Calculated properties

orthorhombic TbIr2P (space group Pnma)
functional: r2SCAN
remark: 4f moments left out
net magnetization: 0.00 μB per atom

monoclinic As2O3
functional: r2SCAN
net magnetization: 0.00 μB per atom

tetragonal YNi3P3 (space group I4/mmm)
functional: PBEsol
net magnetization: 0.00 μB per atom

tetragonal Li2BaHfS4 (space group I-42m)
functional: r2SCAN+rVV10
net magnetization: 0.00 μB per atom

tetragonal ZnGa2SiAs4 (space group I-42m)
functional: r2SCAN
net magnetization: 0.00 μB per atom

orthorhombic Er2S3 (space group Pnma)
functional: r2SCAN
remark: 4f moments left out
net magnetization: 0.00 μB per atom

rhombohedral Na3Nb3MoO12 (space group R-3)
functional: r2SCAN
net magnetization: 0.00 μB per atom

monoclinic FeNi3Ge4 (space group Pm)
functional: r2SCAN
net magnetization: 0.00 μB per atom

spinel MnCr2S4
functional: r2SCAN
net magnetization: 0.86 μB per atom
experiment: saturation moment per atom 0.1857 μB (powder, 4.2 K, magnetisation)

trigonal PbGe2O6 (space group P-31m)
functional: r2SCAN+rVV10
net magnetization: 0.00 μB per atom

monoclinic Ti13S14 (space group Pm)
functional: r2SCAN
remark: the magnetic order is undecided
net magnetization: 0.00 μB per atom

La2O3 (space group Pnma)
functional: r2SCAN
net magnetization: 0.00 μB per atom

cubic Ti3AlN (space group Pm-3m)
functional: r2SCAN
net magnetization: 0.00 μB per atom

orthorhombic Sn11SiO24 (space group Cmmm)
functional: HSE06
net magnetization: 0.00 μB per atom

tetragonal NbNi4As2 (space group P4_2/mnm)
functional: r2SCAN
net magnetization: 0.00 μB per atom

Li12Al13O26 (space group P-1)
functional: r2SCAN
net magnetization: 0.00 μB per atom

orthorhombic Li2CuSnBS5 (space group C222_1)
functional: r2SCANh
net magnetization: 0.00 μB per atom

Ti8MoC6Sb2 (space group Pc)
functional: r2SCAN
net magnetization: 0.00 μB per atom

hexagonal PdAl3 (space group P6_3/mmc)
functional: PBEsol
net magnetization: 0.00 μB per atom

tetragonal ordered Ga0.75Al0.25N (space group I-42m)
functional: r2SCAN
net magnetization: 0.00 μB per atom

rhombohedral Zn2HfO4 (space group R-3)
functional: HSE06
net magnetization: 0.00 μB per atom

rhombohedral Pr3SbSe3 (space group R3c)
functional: r2SCAN
remark: 4f moments left out
net magnetization: 0.00 μB per atom

In3AlSe4 (space group I-42m)
functional: r2SCAN+rVV10
net magnetization: 0.00 μB per atom

GeS (space group Ama2)
functional: r2SCAN+rVV10
net magnetization: 0.00 μB per atom

C5A3 (Ca5Al6O14)
functional: r2SCAN
net magnetization: 0.00 μB per atom

GaAsO4 (space group P2/c)
functional: r2SCAN+rVV10
net magnetization: 0.00 μB per atom

orthorhombic NbPt (space group Pmmn)
functional: r2SCAN
net magnetization: 0.00 μB per atom

zircon-type YAsO4
functional: r2SCAN
net magnetization: 0.00 μB per atom

orthorhombic HgCd3Te2Se2 (space group Pmn2_1)
functional: r2SCAN+rVV10
net magnetization: 0.00 μB per atom

Fe2Co (space group P-3m1)
functional: r2SCAN
net magnetization: 2.40 μB per atom

orthorhombic Mg6GeTe8 (space group Imm2)
functional: r2SCAN+rVV10
net magnetization: 0.00 μB per atom

CsCa3SiAs (space group P-421m)
functional: r2SCAN
net magnetization: 0.00 μB per atom